compound & space group & experiment & method & result \\
\hline
Lu$_{2}$TiO$_{5}$ & Cmcm, #63 & - & DFT-HSE06 & calculated direct band gap 4.87 eV \\
SrZn$_{2}$O$_{3}$ & Cmc2$_{1}$, #36 & - & DFT-HSE06 & calculated direct band gap 3.31 eV; mass per unit volume 5.16 g/cm3; decomposition energy (negative if stable) 7 meV per atom \\
Gd3CuO6 & P-1 & - & DFT-HSE06 & calculated direct band gap 2.44 eV; calculated electronic band gap E$_{g}$ with SOC included 2.13 eV \\
Ba$_{3}$RuO$_{6}$ & P2$_{1}$/c, #14 & - & DFT-HSE06 & calculated direct band gap 1.36 eV \\
α-Hg$_{2}$MoO$_{4}$ & - & - & DFT-HSE06 & calculated direct band gap 2.67 eV \\
RbInW2O8 & P-3m1 & - & DFT-HSE06 & calculated direct band gap 6.43 eV; mass per unit volume 4.94 g/cm3; decomposition energy (negative if stable) -18 meV per atom \\
SnS$_{2}$ & Fd-3m, #227 & SnS2 (CdI2 type (C6), P-3m1): smallest direct gap 2.88 eV (direct transition, optical absorption) & DFT-HSE06 & calculated direct band gap 2.20 eV \\
Bi$_{3}$AsSe$_{3}$ & R3m, #160 & - & DFT-HSE06 & calculated direct band gap 0.09 eV \\
CoSb$_{2}$O$_{6}$ & P-31m, #162 & CoSb2O6 (P42/mnm): optical gap 1.82 eV (powder, UV-visible spectroscopy) & r2SCAN+U & calculated direct band gap 2.51 eV; calculated electronic band gap E$_{g}$ with SOC included 2.38 eV \\
CuScSnS$_{3}$ & Cmc2$_{1}$, #36 & - & DFT-HSE06 & calculated direct band gap 2.20 eV; calculated electronic band gap E$_{g}$ with SOC included 2.00 eV; mass per unit volume 4.36 g/cm3; decomposition energy (negative if stable) 33 meV per atom \\
Zn4TeS3 & P-43m & - & r2SCAN+rVV10 & calculated direct band gap 1.69 eV \\
wolframite-type ZnMoO$_{4}$ & - & optical gap 3.17 eV (at an unstated temperature, by optical absorption, on a powder of microcrystals) & DFT-HSE06 & calculated direct band gap 3.49 eV \\